Computed values

HSE06 gives Y2O3 in P6_3/mmc, No. 194 a mean atomic volume of 15.1 Å³/atom. Experimentally, Y2O3 (Ia-3) has a volume of 14.89 Å³/atom (diffraction).

r2SCAN gives InCuHgSiS4 in I-4, No. 82 a mean atomic volume of 21.6 Å³/atom.